Benchmark for Ca(ClO2)2 (Ccce)

Volume. Calculations give 15.01 Å³/atom with HSE06+D3, 14.16 Å³/atom with PET-MAD-S 1.6+D3(BJ) (machine-learned potential), 14 Å³/atom with r²SCAN+rVV10, 14.56 Å³/atom with rVV10, 14.67 Å³/atom with r2SCAN and 14.17 Å³/atom with r²SCAN+D3(BJ). In the lab it is 14.84 Å³/atom (293 K, diffraction).